Calculations on tetragonal Zr2FeIr (No. 123) with MACE-MPA-0 (machine-learned potential) yield a ΔH_f of -0.5 eV atom⁻¹.
With GGA-PBEsol, we obtain for tetragonal Hf2TiGe2 (No. 127) a ΔH_f of -0.8 eV atom⁻¹.
With r2SCAN meta-GGA, we obtain for orthorhombic TaTi2Cr4Mo (No. 47) a ΔH_f of 0.3 eV atom⁻¹.
Calculations on monoclinic In8AlGaAs10 (No. 8) with r2SCAN meta-GGA yield a ΔH_f of -0.4 eV atom⁻¹.
Calculations on hexagonal Y2NbCu6 (No. 191) with HSE06 hybrid DFT (remark: doubtful: it includes the strain energy of another functional's geometry) yield a ΔH_f of 0.0 eV atom⁻¹.
Calculations on tetragonal MnFe3Se4 (No. 111) with r2SCAN meta-GGA (remark: doubtful) yield a ΔH_f of -0.4 eV atom⁻¹.
With DFT-LDA, we obtain for Ir4MgZnTi2 (I4/mmm) (remark: doubtful: it includes the strain energy of another functional's geometry) a ΔH_f of -0.6 eV atom⁻¹.
Calculations on Hf4Mn (I4/m) with OFR2 yield a ΔH_f of -0.1 eV atom⁻¹.
Calculations on orthorhombic Zr4FeN2 (No. 63) (FM ordering) with r2SCAN meta-GGA (remark: doubtful: it includes the strain energy of another functional's geometry) yield a ΔH_f of -1.2 eV atom⁻¹.
Calculations on rhombohedral Li6Si (No. 166) with r2SCAN meta-GGA yield a ΔH_f of -0.2 eV atom⁻¹.
With DFT-LDA, we obtain for LiC2O2 (C2/m) a ΔH_f of -1.2 eV atom⁻¹.
Calculations on rhombohedral Lu2SiSe (No. 166) with optB86b-vdW (remark: doubtful: it includes the strain energy of another functional's geometry) yield a ΔH_f of -1.2 eV atom⁻¹.
Calculations on rhombohedral Ag3TaSSe3 (No. 160) with r2SCAN meta-GGA yield a ΔH_f of -0.5 eV atom⁻¹.
With LAK, we obtain for monoclinic K2AcBiTe4 (No. 10) (remark: doubtful: it includes the strain energy of another functional's geometry) a ΔH_f of -1.1 eV atom⁻¹.
Calculations on orthorhombic ZrTiSiGe (No. 47) with GGA-PBEsol yield a ΔH_f of -0.6 eV atom⁻¹.
Calculations on monoclinic Cs4MgCdSn2 (No. 12) with GGA-PBEsol yield a ΔH_f of -0.2 eV atom⁻¹.
Calculations on tetragonal ZnMoO4 (No. 88) with vdW-DF-cx yield a ΔH_f of -1.9 eV atom⁻¹. Experiment gives ZnMoO4 (P-1) a formation enthalpy of -1139.7 kJ/mol.
Calculations on tetragonal RuCoSi (No. 129) with r2SCAN meta-GGA (remark: doubtful: it includes the strain energy of another functional's geometry) yield a ΔH_f of -0.3 eV atom⁻¹.
Calculations on trigonal LiPdAu3C6N6 (No. 149) with GGA-PBEsol yield a ΔH_f of 0.4 eV atom⁻¹.
With r2SCAN meta-GGA, we obtain for trigonal CsGaCdCl6 (No. 149) a ΔH_f of -1.5 eV atom⁻¹.
With HSE06 hybrid DFT, we obtain for W2RuPt2Si4 (P3m1) a ΔH_f of -0.2 eV atom⁻¹.
Calculations on hexagonal CaAgGe (No. 194) with PET-OMat-S (machine-learned potential) yield a ΔH_f of -0.4 eV atom⁻¹.
Calculations on rhombohedral Au3CuSn3 (No. 148) with r2SCAN meta-GGA yield a ΔH_f of 0.0 eV atom⁻¹.
With r2SCAN meta-GGA, we obtain for tetragonal AgZnTaO4 (No. 82) a ΔH_f of -1.9 eV atom⁻¹.
Calculations on Ga2Te2ClBr (P-1) (P-1 order with 50% unlike pairs) with DFT-LDA (remark: doubtful: it includes the strain energy of another functional's geometry) yield a ΔH_f of -0.7 eV atom⁻¹.
Calculations on GeSiCSn (Pmm2) with HSE06 hybrid DFT (remark: doubtful: it includes the strain energy of another functional's geometry) yield a ΔH_f of 0.5 eV atom⁻¹.
Calculations on hexagonal YOF (No. 194) with GGA-PBEsol yield a ΔH_f of -3.7 eV atom⁻¹. In the lab, YOF (R-3m) shows a formation enthalpy of -1235 kJ/mol (powder, 298 K, oxide melt drop solution calorimetry).
Calculations on orthorhombic Ag2HgPbS2Te2 (No. 39) with GGA-PBEsol yield a ΔH_f of -0.1 eV atom⁻¹.
Calculations on rhombohedral SrReF6 (No. 148) with SevenNet-l3i5 (machine-learned potential) yield a ΔH_f of -2.8 eV atom⁻¹.
Calculations on Ca2TaCo4Si3 (P-4m2) with MS2 (remark: doubtful: it includes the strain energy of another functional's geometry) yield a ΔH_f of -0.3 eV atom⁻¹.
Calculations on tetragonal Pb6CdTe7 (No. 139) with DFT-LDA (remark: doubtful: it includes the strain energy of another functional's geometry) yield a ΔH_f of -0.3 eV atom⁻¹.
Calculations on monoclinic Al2Ga2N2PAs (No. 8) with TPSS (remark: doubtful: it includes the strain energy of another functional's geometry) yield a ΔH_f of -0.4 eV atom⁻¹.